{"compound": "Ta3VS10", "space_group": "#99", "system": "fixed Ta3NbS10 cell", "method": "PBE", "net moment [μB/atom]": 0.08}
{"compound": "rock-salt europium monoxide", "system": "uniaxial ε_[111] = +1%, ε⊥ = 0", "method": "PBE", "net moment [μB/atom]": 3.48, "measured": "unstrained EuO (Fm-3m): saturation moment per atom 3.4 μB (ground state)"}
{"compound": "Rh2Cu", "space_group": "#140", "method": "r2SCAN", "net moment [μB/atom]": 0.78}
{"compound": "Fe2SbTe", "space_group": "#187", "method": "r2SCAN", "net moment [μB/atom]": 0.87}
{"compound": "MnFe7", "space_group": "#10", "system": "(001)-plane biaxial strain: +3%", "method": "PBE", "net moment [μB/atom]": 2.07}
{"compound": "Fe3Co", "space_group": "Cmmm", "system": "-1.5% uniaxial strain along [001]", "method": "LDA", "net moment [μB/atom]": 1.94, "measured": "unstrained Fe0.75Co0.25 (alloy, Im-3m): saturation moment per atom 2.45 μB (magnetization)"}
{"compound": "Ti3VO8", "space_group": "#12", "method": "PW91+U", "net moment [μB/atom]": 0.08}
{"compound": "rubidium manganese bromide", "space_group": "#194", "system": "ferromagnetically ordered", "method": "PBE", "net moment [μB/atom]": 1.00}
{"compound": "LaCoMnSi2", "space_group": "#119", "method": "PBEsol", "net moment [μB/atom]": 0.10}
{"compound": "Co2PtPdNi4", "space_group": "#47", "method": "PBEsol", "net moment [μB/atom]": 0.89}
{"compound": "Mg4VN4", "space_group": "#215", "system": "(001)-plane biaxial strain: -1.2%", "method": "PBEsol", "net moment [μB/atom]": 0.11}
{"compound": "Na2MnNb2O7", "space_group": "#63", "method": "r2SCAN", "net moment [μB/atom]": 0.00}
{"compound": "1T-Li2MnO2", "method": "HSE03", "net moment [μB/atom]": 1.00}
{"compound": "Hf4CrN5", "space_group": "I4/m", "method": "MS2", "remark": "doubtful: the cells may be in different spin or electronic states, so their differences needn't come from the stated change", "net moment [μB/atom]": 0.18}
{"compound": "MnPt2Co9", "space_group": "#164", "method": "LDA", "net moment [μB/atom]": 1.28}
{"compound": "La2Cr2GeO9", "space_group": "#12", "method": "PBE+U", "net moment [μB/atom]": 0.29}
{"compound": "Ni2PtPd", "space_group": "#12", "system": "(001)-plane biaxial strain: -1%", "method": "PBEsol", "net moment [μB/atom]": 0.50}
{"compound": "Pt3Fe", "space_group": "Pm-3m", "system": "on the lattice of Ni3Fe", "method": "LDA", "net moment [μB/atom]": 0.00, "measured": "unstrained Pt3Fe (disordered, Fm-3m): saturation moment per atom 1 μB (disordered by plastic deformation, 24.9 at.% Fe)"}
{"compound": "CuSnF6", "space_group": "P-1", "method": "r2SCAN", "net moment [μB/atom]": 0.12}
{"compound": "Hf5MnBi2", "space_group": "#140", "method": "PBE", "net moment [μB/atom]": 0.00}
{"compound": "CoPtPdNi", "space_group": "#47", "method": "vdW-DF-cx", "net moment [μB/atom]": 0.83}
{"compound": "Co3Ni4Cu3", "space_group": "#156", "method": "r2SCAN", "net moment [μB/atom]": 0.79}
{"compound": "CaNi3Pt4O12", "space_group": "#204", "method": "PBE+U", "net moment [μB/atom]": 0.30}
{"compound": "RuFe2Pd", "space_group": "#123", "method": "AM05", "remark": "doubtful", "net moment [μB/atom]": 0.00}